Simulation summary

We ran Stillinger-Weber (force field) on HgCd3Se4 [P-43m] and found that its lowest optical phonon at the zone centre (negative if imaginary) is 83.32 cm⁻¹.
We ran DFT (r2SCAN) on rhombohedral ordered Cd0.5Zn0.5S [R3m] (under uniaxial strain of -2.4% in the [0001] direction, other dimensions fixed) and found that its energy relative to the unstrained cell is 5.477 meV/atom and its uniaxial stress, positive in tension is -3.072 GPa.
We ran HSE06+D3 on montroydite (HgO) [Pnma] (+2% biaxial strain in the (001) plane) and found that its longest distance from Hg to its first shell of neighbours is 2.031 Å and its strain normal to the (001) plane is -1.671 %.
We ran r2SCAN+D3(BJ)-ATM on orthorhombic CaB2S4 [Cccm] and found that its electron effective mass is 0.57 m_e.
We ran DFT (r2SCAN) on rhombohedral Mg3Zn4S7 [R3m] and found that its electron effective mass is 0.22 m_e.
We ran DFT (r2SCAN) on InGa2AlN2P2 [Pm] and found that its formation energy is -0.37 eV/atom.
When W4GeSi7 [Pmm2] is calculated with DFT-PBEsol, the elastic Debye temperature is 596.4 K.
We ran hybrid DFT (HSE06) on hexagonal tungsten trioxide [P6/mmm] and found that its volume is 14.8 Å³/atom. As measured, it has a volume of 14.99 Å³/atom (diffraction).
When LiNbO3-type magnesium metasilicate is calculated with DFT (r2SCAN), the hole mass (harmonic mean over directions) is 1.786 m_e, the shear modulus (Hill average) is 157.8 GPa, the Young's modulus (Hill average) is 389.9 GPa, the elastic constant C11 is 503.5 GPa and the elastic constant C12 is 166.2 GPa. Measurements on MgSiO3 (bridgmanite (perovskite)) find a shear modulus of 175 GPa (polycrystal, 298 K, Brillouin scattering). Measurements on MgSiO3 (phase not stated) find a Young's modulus of 90 GPa (ceramic).
We ran DFT-PBEsol on cubic LiVF6 [Fm-3m] and found that its static dielectric constant is 7.9.
When orthorhombic MgCd5Se6 [C222] is calculated with MACE-MPA-0 (machine-learned potential), the volume is 29.7 Å³/atom.
We ran r2SCANh on β-cristobalite silica [I-42d] and found that its calculated smallest direct gap is 7.429 eV. When SiO2 (P42/mnm) is measured, the optical gap is 8.75 eV (single crystal, 290 K, optical absorption threshold).